Computed values

[r2SCAN+D3(BJ)] orthorhombic ordered Sr0.75Ca0.25S (space group Cmmm, No. 65), substitutional P on the S site (P(S)) (next to 1 Ca and 5 Sr), 1 out of 16: calculated widest gap near the Fermi level = 1.589 eV, calculated gap between filled and empty levels = 0.600 eV
[rev-vdW-DF2] CdZn3STe3 (space group Pm): calculated widest gap near the Fermi level = 0.731 eV, calculated gap between filled and empty levels = 0.731 eV
[HSE06] trigonal zinc(II) sulfide (space group P3m1, No. 156): calculated widest gap near the Fermi level = 3.345 eV, calculated gap between filled and empty levels = 3.345 eV; vs experiment: ZnS (cubic, F-43m): band gap = 3.68 eV (298 K)
[PBEsol] tetragonal ordered In0.6Al0.4As (space group I-4m2, No. 119), neutral missing As atom (v(As)) (next to 4 In), 30-atom host supercell: calculated widest gap near the Fermi level = 0.395 eV, calculated gap between filled and empty levels = 0.000 eV
[optB88-vdW] hexagonal barium nickel trioxide (space group P63mc, No. 186), substitutional Au on the Ni site (Au(Ni)), 1 out of 6: calculated widest gap near the Fermi level = 0.946 eV, calculated gap between filled and empty levels = 0.000 eV
[HSE06] Hg2SiTe4 (space group I-4), Cd substituting for Hg (site 2 of 2), 1 in 10: calculated widest gap near the Fermi level = 1.339 eV, calculated gap between filled and empty levels = 1.339 eV
[LDA] tetragonal BeCdHg6Se8 (space group P-42m, No. 111), neutral missing Se atom (v(Se)) (next to 1 Cd and 3 Hg), 32-atom host supercell: calculated widest gap near the Fermi level = 0.280 eV, calculated gap between filled and empty levels = 0.280 eV
[LDA] rhombohedral ordered W0.5Mo0.5Se2 (space group R3m, No. 160), neutral W antisite on the Mo site (W(Mo)), 24-atom host supercell: calculated widest gap near the Fermi level = 0.973 eV, calculated gap between filled and empty levels = 0.973 eV; vs experiment: W0.5Mo0.5Se2 (monolayer, P63/mmc): optical gap = 1.65 eV (monolayer, 12 K, photoluminescence)
[HSE06] monoclinic AgO3Te (space group P21/m, No. 11): calculated widest gap near the Fermi level = 2.780 eV, calculated gap between filled and empty levels = 2.780 eV
[B3LYP] GaAl4N5 (space group I4/m), Hg substituting for Ga, 1 in 4 (remark: doubtful: the run may have ended in a false, metastable or unconverged electronic or spin state): calculated widest gap near the Fermi level = 3.048 eV, calculated gap between filled and empty levels = 0.000 eV, net spin moment of the cell = 0.250 μB, largest spin moment on one atom = 0.045 μB
[DSH] LiTlCl4 (space group C2/m), neutral Cl vacancy (next to 2 Li and 1 Tl), 36-atom cell (remark: doubtful): calculated widest gap near the Fermi level = 2.060 eV, calculated gap between filled and empty levels = 2.060 eV, net spin moment of the cell = 1 μB, largest spin moment on one atom = 0.400 μB
[sX-LDA] monoclinic Po3Rb2 (space group Cc, No. 9), substitutional Cs on the Rb site (Cs(Rb)) (site 2 of 2), 1 out of 12: calculated widest gap near the Fermi level = 0.404 eV, calculated gap between filled and empty levels = 0.404 eV
[GFN1-xTB (tight binding)] zirconium(IV) sulfide, isolated sheet: calculated widest gap near the Fermi level = 1.075 eV, calculated gap between filled and empty levels = 1.075 eV
[DSH] Hg3Zn5S8 (space group Pm): calculated widest gap near the Fermi level = 2.236 eV, calculated gap between filled and empty levels = 2.236 eV
[MS1] Cd7HgS7Se (space group R3m), neutral Se-on-S antisite (site 6 of 7), 48-atom cell: calculated widest gap near the Fermi level = 0.526 eV, calculated gap between filled and empty levels = 0.526 eV
[HSE06] monoclinic As5Ga4In2Sb (space group C2, No. 5), substitutional P on the As site (P(As)) (site 1 of 3), 1 out of 10: calculated widest gap near the Fermi level = 0.820 eV, calculated gap between filled and empty levels = 0.820 eV
[DSH] chalcopyrite silver gallium diselenide: calculated widest gap near the Fermi level = 1.820 eV, calculated gap between filled and empty levels = 1.820 eV; vs experiment: band gap = 1.8 eV (chalcopyrite, 298 K, direct)
[r2SCAN+D3(BJ)-ATM] tetragonal ordered RbMg0.5Cd0.5F3 (space group P4/mmm, No. 123), neutral missing Cd atom (v(Cd)), 40-atom host supercell (remark: doubtful: the moment doesn't fit the electron count, so bands are partly filled on this k-mesh): calculated widest gap near the Fermi level = 5.822 eV, calculated gap between filled and empty levels = 0.000 eV
[PBEsol+D3] BeZnGe2N4 (space group I-4), Sn substituting for Ge (site 2 of 2), 1 in 10: calculated widest gap near the Fermi level = 2.222 eV, calculated gap between filled and empty levels = 2.222 eV
[HSE06] SC16 gallium(III) arsenide (space group Pa-3, No. 205), substitutional Sc on the Ga site (Sc(Ga)), 1 out of 16: calculated widest gap near the Fermi level = 0.398 eV, calculated gap between filled and empty levels = 0.398 eV; vs experiment: undoped GaAs (phase not stated): band gap = 1.43 eV (E0 gap)
[HSE06] monoclinic Cs3HO8Se2 (space group C2/m, No. 12): calculated widest gap near the Fermi level = 6.106 eV, calculated gap between filled and empty levels = 6.106 eV
[PBE0-1/3] monoclinic ordered Sn0.25Ge0.75O2 (space group C2/m, No. 12): calculated widest gap near the Fermi level = 5.045 eV, calculated gap between filled and empty levels = 5.045 eV
[HISS+SOC] monoclinic ordered PbS0.4Se0.4Te0.2 (space group Cm, No. 8) (remark: doubtful: the cell's symmetry or starting geometry may have kept it from a lower structure): calculated widest gap near the Fermi level = 0.286 eV, calculated gap between filled and empty levels = 0.286 eV
[HSE06] monoclinic Br2ClInSr (space group P21/m, No. 11): calculated widest gap near the Fermi level = 3.771 eV, calculated gap between filled and empty levels = 3.771 eV